Calculated properties

Ba3 Ge1 O9 Si2 in P1 / r²SCAN / bulk modulus K: 63 GPa
Mn1 O1 Pb8 in P-3m1 / a learned potential, which relaxed it where DFT didn't / volume after relaxation with a machine-learning potential only: 26.48 Å^3/atom / E_form (relaxed and evaluated with an ML potential): -0.359 eV/atom / MLIP E_hull (MLIP-relaxed structure): 49 meV/atom
Cu1 F6 K4 in P-1 / r²SCAN / computed band gap Eg: 2.4 eV
Br6 Po1 Rb2 in C2/m, no spin / r2SCAN+rVV10 / cell volume per atom: 35 Å^3/atom
Cr1 F6 Na3 in R3 / r2SCAN+U / cell volume per atom: 13 Å^3/atom [expt.: Cr1 F6 Na3 (P21/c): volume 12.39 Å³/atom (diffraction)]
Al3B2P5O20 in C2 / HSE / computed band gap Eg: 8.2 eV
BaY2PtO5 in P4/mbm / HSE / computed band gap Eg: 4.1 eV
C1 Cr1 Ni7 in F-43m / GGA-PBE / magnetic moment: 0.5 μB/atom
AcSI in P4/nmm / HSE / computed band gap Eg: 3.8 eV
RbFe2F7 in P4/mmm / r2SCAN+U / computed minimum direct band gap: 3.91 eV
Ba1 F7 Hg1 Lu1 in I4mm / DD-r2SCANH with spin-orbit coupling / Eg^dir − Eg (DD-r2SCANH): 0.10 eV
Fe4 Ga6 Gd1 Ni2 in Immm / r²SCAN / formation energy from the elements: -0.3 eV/atom
ScPdAs in F-43m / r2SCAN with spin-orbit coupling / overall uniaxial spin fraction at the conduction band minimum in r²SCAN: 33 % / valley splitting at the valence band maximum (r2SCAN): 0.000 meV
O3 Os1 in Fd-3m / r²SCAN / magnetic moment: 0.0 μB/atom
Cs1 Ho1 Se3 Zn1 in Cmcm / HSE (remark: 4f levels left out) / computed minimum direct band gap: 3.11 eV
C4 K9 N11 in P1 / HSE / computed band gap Eg: 4.2 eV
B2 K1 Nb1 O6 in R-3m / r²SCAN / volumetric mass density: 3.30 g/cm^3 / ΔE vs. competing phases: 22 meV/atom / cohesive energy per atom: 6.35 eV/atom
B2 C2 Lu1 in P4/mbm / r²SCAN / cell volume per atom: 10 Å^3/atom [expt.: volume 9.76 Å³/atom (diffraction)]
CsRbSc2I6 in P63/mmc / r2SCAN+rVV10 / formation energy from the elements: -1.5 eV/atom
CoPt2 in I4/mcm / GGA-PBE / volumetric mass density: 17.05 g/cm^3 / ΔE vs. competing phases: 156 meV/atom / cohesive energy per atom: 5.28 eV/atom / electronic density of states at the Fermi level N(EF): 1.20 per eV per atom
Eu1 Pd2 Sn2 in P4/nmm / r²SCAN / cell volume per atom: 23 Å^3/atom
Co5 Lu1 P3 in Pnma / r²SCAN (remark: the magnetic order is undecided) / magnetic moment: 0.1 μB/atom
Ag1 Mg1 Sr1 in Pnma / GGA-PBE / formation energy from the elements: -0.3 eV/atom
I4 Tl2 Zn1 in P2_1 / GGA-PBE / computed band gap Eg: 3.0 eV
Br7 Cl10 P1 in R3 / r2SCAN+D3 / magnetic moment: 0.0 μB/atom
Ge1 H3 Rb1 in Pnma / derived from G0W0 with the Bethe-Salpeter equation (from r2SCAN) / computed optical bandgap mismatch relative to a target of 3.9 eV: 0.02 eV
AlVO3 in R-3 / r2SCAN+U / formation energy from the elements: -2.9 eV/atom
Na2 Nb1 O6 Sb1 in R3 / r²SCAN / magnetic moment: 0.0 μB/atom
Mo1 S2 Ta3 in P4mm / r2SCAN+rVV10 / volumetric mass density: 11.68 g/cm^3 / ΔE vs. competing phases: 100 meV/atom / cohesive energy per atom: 6.87 eV/atom / electronic density of states at the Fermi level N(EF): 0.54 per eV per atom
GdPtAs in P63/mmc / r²SCAN / formation energy from the elements: -1.4 eV/atom
FeTiO3 in P-1 / r2SCAN+U / computed minimum direct band gap: 2.06 eV
Cr2 Se3 in R-3c / r²SCAN / formation energy from the elements: -0.8 eV/atom [expt.: Cr2 Se3 (γ): formation enthalpy -246.7 kJ/mol (298 K)]